First-principles data

Calculations on SnGe₃Si₆ [Imm2] with PBEsol yield a V/N of 22 Å³ per atom. Calculations on MgZnS₂ [P3m1] with PET-OMat-S+D3(BJ) (machine-learned potential) yield a V/N of 21 Å³ per atom. With r2SCAN+D3(BJ)-ATM, we obtain for Ti₄RuAlN₂ [P6̄m2] a V/N of 12 Å³ per atom. Calculations on CaPdCuP₂ [I4̄m2] with WC yield a V/N of 16 Å³ per atom. Calculations on MoIr2 [Cmcm] with r2SCAN yield a V/N of 15 Å³ per atom. With vdW-DF3-opt2, we obtain for B2 PdCu [Pm-3m] a V/N of 13 Å³ per atom. In experiments on it, the volume is 13.34 Å³/atom (diffraction). Calculations on MgFeNi₂C [P4/mmm] with PBEsol yield a V/N of 11 Å³ per atom. With MACE-MPA-0 (machine-learned potential), we obtain for CaCu4In [F-43m] a V/N of 16 Å³ per atom.